Compound, Symmetry, Case, Functional, Result, experiment
GdB3O6, R3, -, r²SCAN, volume 8 Å³ per atom, GdB3O6 (C2/c): volume 9.81 Å³/atom (diffraction)
MgBe4TeSe4, P2_1, -, r2SCAN+rVV10, bulk modulus 69 GPa, -
La4SiTe3, Pm-3m, -, r2SCAN+rVV10, shear modulus 32 GPa; Young's modulus 82 GPa, -
ZrNbNi6, Pmm2, -, "derived from PBEsol, and from the RPA on the lowest face (on RPBE's orbitals, with PBEsol's relaxation)", ratio of shear modulus times atomic spacing to surface energy by the RPA 7.5, -
RbSbO2, C2/c, -, r²SCAN, volume 21 Å³ per atom, -
Al2Te2Se, Cmc2_1, -, r2SCAN+rVV10, volume 30 Å³ per atom, -
GaSiAs, Cmc2_1, -, HSE, calculated band gap 1.4 eV, -
Cu2ZnSnTe3Se, Cm, -, r2SCAN+rVV10, energy of formation -0.3 eV per atom, -
K4MgO3, Cc, -, HSE, calculated least direct gap 3.31 eV, -
Fe2GaB2H, Cmmm, -, r²SCAN, net moment 0.0 μB per atom, -
LuInZr2N2, P6_3/mmc, (20-21) surface, r²SCAN, surface energy 1.6 J/m², -
Cs2RbAl3Si3, P63/mcm, face: (0 0 1), r²SCAN, mean surface energy of the equilibrium shape 0.49 J/m²; share of the equilibrium shape on its main form of face 32 %; flatness of the equilibrium shape 1.32; elongation of the equilibrium shape 1; sphericity of the equilibrium shape 0.93; formation energy of a 5 nm particle 0.060 eV per atom, -
HoBeSi, P-6m2, -, r²SCAN, density 6.50 g/cm³; energy above competing phases -54 meV/atom; states at Fermi level 0.37 per eV per atom, -
CoAlO3, R3c, -, r2SCAN0, volume 8 Å³ per atom, -
Na2BiSbO6, P2_1/c, (100) surface, the study of adsorption in HSE06 (starting from r2SCAN's structures), adsorption energy of H by HSE06 -2.21 eV, -
Al2GeC, P63/mmc, neutral Ge vacancy, r2SCAN with the RPA's correction, energy of a vacancy of Ge with the RPA's correction 1.16 eV, -
BaHfV2O8, C2/m, (101) surface, r²SCAN, surface energy 0.5 J/m², -
In2SiS3, P-1, (010) surface, r2SCAN+rVV10, surface energy 0.2 J/m², -
Li2IrGa6As7, C2, -, HSE, calculated band gap 0.0 eV, -
Ba3Bi2O8, R-3m, -, GGA-PBEsol, density 6.73 g/cm³; energy above competing phases 124 meV/atom, -
Zr3In2C2, R-3m, -, r²SCAN, volume 18 Å³ per atom, -
RaGa4O7, P63/m, -, r²SCAN, energy of formation -2.3 eV per atom, -
B2 FeSi, -, dilute limit of Sb doping, r²SCAN, heat of solution of Sb 3.82 eV; heat of solution of Sb at saturation 3.82 eV; change of volume by one atom of Sb 11.3 Å³; excess of the heat at saturation over that from the element 0.00 eV, -
LiCuSi2B12, C2/m, -, r²SCAN, density 3.01 g/cm³; energy above competing phases 30 meV/atom; cohesive energy 5.67 eV/atom, -